Simulation summary

| compound | space group | case | functional | remark | result | expt. |
|---|---|---|---|---|---|---|
| ordered Ag2Sn0.5Si0.5STe2 | Cm | uniaxial strain ∥ [010]: +3.6%, transverse dimensions constant | r2SCAN | - | energy relative to the unstrained cell 5.997 meV/atom; uniaxial stress, positive in tension 1.847 GPa | - |
| Cu2 O4 Y1 | I4_1/a | -1.5% (001) biaxial strain | r2SCAN | - | lattice constant a 5.553 Å; lattice constant c 9.655 Å; density 6.246 g/cm³; mean distance to the nearest neighbour 1.936 Å; shortest distance from Cu to its first shell of neighbours 1.868 Å; longest distance from Cu to its first shell of neighbours 1.897 Å | - |
| CH5NO2 | Pc | - | DD-RSH-CAM | - | calculated smallest direct gap 10.31 eV | - |
| KAgC2N2 | R-3m | -3% uniaxial strain along [1-100], other dimensions held | TASK | doubtful | mean electron effective mass 0.97 electron masses | - |
| Ag2 O3 Si1 | P2_12_12_1 | +1.6% [010] uniaxial strain | vdW-DF-cx | - | calculated smallest direct gap 0.752 eV | - |
| C2 In1 La6 Sb1 | Fm-3m | - | r2SCAN | - | Poisson's ratio (Hill average) 0.227; longitudinal speed of sound in a polycrystal 4.355 km/s; transverse speed of sound in a polycrystal 2.589 km/s; elastic Debye temperature 279.6 K | - |
| Ni2 Pd1 Y4 Zn1 | R-3m | - | PBEsol+DMFT | - | largest lasting moment of a d shell in the paramagnet 0.098 μB; largest instantaneous moment of a d shell 1.016 μB; mass enhancement of the quasiparticles 1.150 | - |
| monoclinic BaBiO3 | C2/m | under +3.6% shear between [010] and [100] | BLYP | - | density of states within about 0.2 eV of the Fermi level 0.149 states/eV per atom; energy relative to the unstrained cell 2.656 meV/atom; shear stress 1.183 GPa | - |
| IrAl2 | Fm-3m | +2% uniaxial strain along [111] | r2SCAN | - | volume 16.8 Å³ per atom | - |
| Cu3Au-type VPt3 | - | - | LDA | - | elastic Debye temperature 361.7 K | - |
| antifluorite Mg2Ge | Fm-3m | - | SCAN | - | calculated band gap 0.36 eV | band gap = 0.57 eV (optical indirect gap) |
| Co1 Cu2 Sc3 | P4/mmm | - | TM | - | density of states within about 0.2 eV of the Fermi level 0.641 states/eV per atom; spin polarisation near the Fermi level 10.10 %; largest spin moment on one atom 0.802 μB | - |
| Lu1 P2 Sc1 | R-3m | - | PBEsol | - | density of states within about 0.2 eV of the Fermi level 0.129 states/eV per atom | - |
| O6 Sr1 Te1 Zr1 | P312 | - | TPSS | - | onset of strong absorption (10 per μm) 3.975 eV; reflectance at 589 nm 11.36 %; refractive index at 589 nm 2.017; extinction coefficient at 589 nm 0.000; refractive index at 193 nm 2.157; extinction coefficient at 193 nm 0.612 | - |
| Cu2 Ge1 S3 | Imm2 | +0.5% (001) biaxial strain | r2SCAN | - | lattice constant a 3.765 Å; lattice constant b 11.16 Å; lattice constant c 5.244 Å; density 4.461 g/cm³; mean distance to the nearest neighbour 2.249 Å; shortest distance from Cu to its first shell of neighbours 2.274 Å | unstrained Cu2 Ge1 S3 (cubic, F-43m): density = 4.45 g/cm³ (experimental, not X-ray) |
| Ba2 O1 Te1 | P4/nmm | -1% (001) biaxial strain | SCAN0 | - | calculated smallest direct gap 3.532 eV; median energy of the optical transitions 7.427 eV | unstrained Ba2 O1 Te1 (P4/nmm): band gap = 2.93 eV (single crystal, optical absorption edge) |